Calculated properties

Q: What does PBE give for B8 Fe3 Ta7 in P6/mmm, hexagonal?
A: The volume is 11 Å³ per atom.
Measurements on it find a volume of 10.86 Å³/atom (295 K, diffraction).

Task: estimate the PET-MAD-S 1.6 (machine-learned potential) result for As1 Mo1 P3 W1 in Cm, monoclinic.
Answer: bulk modulus 155 GPa

Task: estimate the optB88-vdW result for Cu1 Ga1 S1 Se1 in P-6m2, hexagonal (remark: doubtful: it includes the strain energy of another functional's geometry).
Answer: energy of formation -0.3 eV per atom

Q: What does PBEsol give for Ti3NiSi4 in Pm?
A: The energy of formation is -0.6 eV per atom.

Task: estimate the HSE06@PBE result for a 2D sheet of Bi5 S9 Sb1.
Answer: calculated band gap 1.5 eV

Q: What does PBEsol give for Ag1 F3 In2 in P-3m1, trigonal?
A: The hole mass (harmonic mean over directions) is 0.446 m_e.

Task: estimate the LDA result for C7 Ge1 Si6 in R3m, rhombohedral.
Answer: density of states within about 0.4 eV of the Fermi level 0.205 states/eV per atom

Q: What does PBE give for Ba1 Pt5 in P6/mmm, hexagonal (biaxially strained by -0.75% in the (0001) plane)?
A: The density of states within about 0.2 eV of the Fermi level is 0.651 states/eV per atom, the energy relative to the unstrained cell is 1.646 meV/atom and the mean in-plane stress, positive in tension is -1.628 GPa.

Q: What does PBEsol give for Hf1 O6 Sc2 Sr1 in Imm2, orthorhombic (biaxially strained by +0.75% in the (001) plane)?
A: The hole mass (harmonic mean over directions) is 1.218 m_e, the energy relative to the unstrained cell is 0.937 meV/atom and the mean in-plane stress, positive in tension is 1.619 GPa.

Task: estimate the HSE06 result for Hf1 Mg4 O8 Ti1 in P222_1, orthorhombic.
Answer: calculated band gap 5.4 eV

Task: estimate the PBEsol result for SiSn in R3m (-2% biaxial strain in the (0001) plane).
Answer: hole mass (harmonic mean over directions) 0.115 m_e, energy relative to the unstrained cell 10.11 meV/atom and mean in-plane stress, positive in tension -3.083 GPa

Task: estimate the PBEsol result for rutile SnO2 in P4_2/mnm, tetragonal.
Answer: calculated smallest direct gap 0.918 eV
Measurements on SnO2 (P42/mnm) find a band gap of 3.6 eV (n-type).

Q: What does PBE give for HfSi2N4 in Cc?
A: The shortest distance from Si to its first shell of neighbours is 1.676 Å and the longest distance from Si to its first shell of neighbours is 1.921 Å.

Q: What does PBEsol give for Hg3PAs in P-6m2?
A: The energy of formation is 0.2 eV per atom.

Q: What does HSEsol give for Al1 N3 Sc1 Y1 in P3m1, trigonal (in the unit cell of ScInAlN3)?
A: The calculated band gap is 1.1 eV.

Task: estimate the PBE result for C8 Si7 Zr1 in P3m1, trigonal (in the unit cell of GeSi7C8).
Answer: hole mass (harmonic mean over directions) 1.964 m_e

Q: What does PBEsol give for Cd2 S4 Se1 Zn3 in R3m, rhombohedral (at 1.5 GPa)?
A: The hole mass (harmonic mean over directions) is 0.305 m_e.

Q: What does HSE06@PBE give for O6 Si2 Zr1 in C222, orthorhombic (at 2 GPa)?
A: The calculated band gap is 6.8 eV.

Q: What does Buckingham (force field) give for O2 Ti1 in Fd-3m, cubic?
A: The volume is 25 Å³ per atom.
Experimentally, O2 Ti1 (P42/mnm) has a volume of 10.39 Å³/atom (300 K, diffraction).

Task: estimate the PBE result for Al2 Ga4 N8 Sc1 Y1 in I-4m2, tetragonal.
Answer: energy of formation -0.8 eV per atom

Q: What does B3LYP give for NiPO4 in P3121?
A: The net moment is 0.5 μB per atom.

Task: estimate the rVV10 result for Ge4Si in C2/m (remark: doubtful: the gap is so narrow that the bands may be crossed or inverted).
Answer: calculated smallest direct gap 0.086 eV
In the lab, Si0.2Ge0.8 (hexagonal (lonsdaleite, 2H) random alloy, P63/mmc) shows a band gap of 0.57 eV (nanostructure, 4 K, photoluminescence).

Task: estimate the PBEsol result for MgZn5O6 in R3 (-1.5% biaxial strain in the (10-10) plane).
Answer: lattice constant c 15.39 Å, density 5.286 g/cm³, mean distance to the nearest neighbour 1.963 Å, shortest distance from Mg to its first shell of neighbours 1.958 Å, longest distance from Mg to its first shell of neighbours 1.965 Å and strain normal to the (10-10) plane 1.769 %

Q: What does PBE give for Pt2 Si1 in I4/mmm, tetragonal?
A: The lattice constant a is 3.968 Å, the lattice constant c is 6.021 Å, the density is 14.65 g/cm³ and the mean distance to the nearest neighbour is 2.490 Å.
In experiments on it, a = 3.93, c = 5.91 Å (tetragonal) and the density is 15.196 g/cm³ (α, ZrH2 type, at 34 at.% Si, X-ray density).

Q: What does PBE give for γ-Ge3N4 in Fd-3m?
A: The mean electron mass is 0.18 electron masses.

Task: estimate the PBE+D3(BJ) result for 3R-MoS2 (biaxially strained by -3% in the (0001) plane).
Answer: calculated smallest direct gap 2.064 eV

Q: What does PBE give for Mo1 N4 Nb1 Ta1 W1 in Pmm2, orthorhombic (+4.5% shear, axes [100] and [010])?
A: The density of states within about 0.2 eV of the Fermi level is 0.402 states/eV per atom, the energy relative to the unstrained cell is 11.01 meV/atom and the shear stress is 7.409 GPa.

Task: estimate the PBE result for Co1 Ga2 Mn1 in I4/mmm, tetragonal (-2.25% [001] uniaxial strain).
Answer: net moment 0.0 μB per atom
Experiment gives unstrained Co1 Ga2 Mn1 (Fm-3m) a saturation moment per atom of 0.335 μB (5 K, magnetometry).

Q: What does PET-MAD-S 1.6 (machine-learned potential) give for Mo1 Nb1 Si4 Ti2 in Pmm2, orthorhombic (remark: doubtful: it relaxed to a cell whose proportions differ from the given one's by over 8%)?
A: The energy of formation is -0.4 eV per atom.

Task: estimate the r2SCAN result for Hf1 S4 W1 in P-4m2, tetragonal.
Answer: density of states within about 0.2 eV of the Fermi level 0.727 states/eV per atom

Task: estimate the PBE result for Al1 N4 Sc2 Y1 in I4/mmm, tetragonal (-3.6% [001] uniaxial strain).
Answer: lattice constant a 4.664 Å, lattice constant c 8.514 Å, density 4.695 g/cm³, mean distance to the nearest neighbour 2.084 Å, shortest distance from Y to its first shell of neighbours 2.308 Å and longest distance from Y to its first shell of neighbours 2.332 Å

Task: estimate the revPBE result for Ag1 B2 Ge2 Li1 in P-3m1, trigonal.
Answer: calculated band gap 0.0 eV